According to r²SCAN+D4, triclinic ScSCNCl<sub>2</sub> (#2) has a net magnetization of 0.0 Bohr magnetons per atom.
In the lab, IrAs2 (P21/c) shows a volume of 17.34 Å³/atom (diffraction). At the r²SCAN level, cubic IrAs<sub>2</sub> (#205) shows a V/N of 18 Å³/atom.
At the the learned potential PET-MAD, at its own relaxed structure and not DFT's level, delafossite TaAgN<sub>2</sub> (#166) shows a volume V after geometry optimisation with a machine-learned force field of 13.46 Å³/atom, a MLIP formation energy (MLIP-relaxed structures) of -0.597 eV per atom and a machine-learned force field energy above the hull of competing phases at MLFF-optimised geometries of 251 meV per atom.
According to GGA-PBEsol, orthorhombic NiZrP (#62) has a minimum plasma frequency over all directions of 1.98 eV, a largest principal plasma frequency of 2.77 eV, a root mean square Fermi velocity of 2.54 10⁵ m/s, a ρ × λ of 22.3 10⁻¹⁶ Ω m², a resistivity × electron MFP, best axis of 17.0 10⁻¹⁶ Ω m² and a resistivity × electron MFP, worst axis of 32.7 10⁻¹⁶ Ω m².